At the r²SCAN level, Ni$_{3}$RhGe$_{4}$ [Pm, monoclinic] shows a ρ$_{calc}$ of 8.57 g/cc, an energy relative to the most stable decomposition products of -1 meV/atom, a cohesive energy E$_{c}$ of 4.70 eV per atom and a density of states at the Fermi energy of 0.27 per eV per atom.
At the an optimally tuned hybrid with spin-orbit coupling level, Sr2GaSbO6 [I4/m] shows a calculated energy band gap of 4.15 eV. As measured, Sr2GaSbO6 (I4/m) has a band gap of 3.52 eV (powder, 295 K, diffuse reflectance).
According to the study of doping limits (r2SCAN, against HSE06's band edges), Cu$_{2}$BeSiTe$_{4}$ [I-42m, tetragonal] has an n-type pinning energy below the CBM of 0.694 eV and a p-type pinning level E$_{pin}$ − E$_{VBM}$ of -0.25 eV.
According to r²SCAN, the (331) surface of MgRh$_{7}$ [Fm-3m, cubic] has a surface formation energy of 2.36 J m⁻².
According to DFT-LDA, Pd$_{5}$AuIn$_{3}$ [P6$_{3}$/mcm, hexagonal] has an average volume per atom of 16.1 Å³ per atom.
According to r²SCAN, the (20-1) surface of Sr4Nb5O15 [C2/m] has a surface formation energy of 1.32 J m⁻².
According to r2SCAN+U, the (001) surface of α-V2O5 [Pmmn] has a ΔE_H* (anion site) of -0.64 eV.
According to HSE06, as a correction to r2SCAN+rVV10, the (10-2) surface of Cd$_{2}$TeCl$_{3}$ [P2$_{1}$/c, monoclinic] has an E$_{vac}$ − E$_{VBM}$ (HSE06) of 7.04 eV and an E$_{vac}$ − E$_{C}$ (HSE06) of 3.89 eV.
According to B3LYP, Lu$_{7}$Bi$_{8}$RuO$_{32}$ [P1, triclinic] has a ρ$_{calc}$ of 8.75 g/cc.
At the r²SCAN level, PtIn6Ga2O8 [Fm-3m] shows a calculated minimum vertical gap between the valence and conduction bands of 1.01 eV.
At the r²SCAN level, the (101) surface of NbRh [P4/mmm, tetragonal] (remark: on (101)) shows an E$_{a}$(H$_{2}$O(g) dissociative adsorption, r2SCAN) of 0.00 eV.
According to HSEsol, MgZnSe2 [Pmn21] has a net magnetization of 0.00 μB per atom.
At the r²SCAN level, TaMnAl [Imma, orthorhombic] shows a bulk modulus B$_{0}$ of 149 GPa.
According to r²SCAN, Sr$_{2}$InGe$_{3}$ [P3m1, trigonal] has a ρ$_{calc}$ of 5.17 g/cc, an energy relative to the most stable decomposition products of 66 meV/atom, a cohesive energy E$_{c}$ of 3.46 eV per atom and a density of states at the Fermi energy of 0.38 per eV per atom.
According to r²SCAN, MgHgTe$_{2}$ [I-42d, tetragonal] has a ρ$_{calc}$ of 5.75 g/cc, an energy relative to the most stable decomposition products of 14 meV/atom and a cohesive energy E$_{c}$ of 2.29 eV per atom.
According to r²SCAN, a dilute Cl solute in Y4C5 [Pbam] has a ΔH$_{sol}$(Cl on C site) of -2.63 eV, an E$_{sol}$(Cl_C) at the solubility limit of 1.77 eV and a ΔV per Cl-for-C substitution of 2.7 Å3.